Relaxed structures from a DFT study of ZnSe (F-43m) with I on 6.25% of the Se sites (1.4×10²¹ cm⁻³); periodic array of neutral dopants, at the undoped r2SCAN lattice

They can include metastable forms, forms that only their symmetry keeps from distorting, and reference structures, such as a clean host or a free molecule. Many lattices were held, and may come from another functional.

A doped cell (Zn16Se15I), relaxed in r2SCAN on the undoped crystal's lattice:
{"group": "I-43m", "cell": {"a": 11.333}, "sites": [["I", "2a", 0, 0, 0], ["Se", "6b", 0, 0, 0.5], ["Se", "24g", 0.0019, 0.2522, 0.2522], ["Zn", "8c", 0.1422, 0.1422, 0.8578], ["Zn", "24g", 0.1239, 0.1239, 0.376]]}
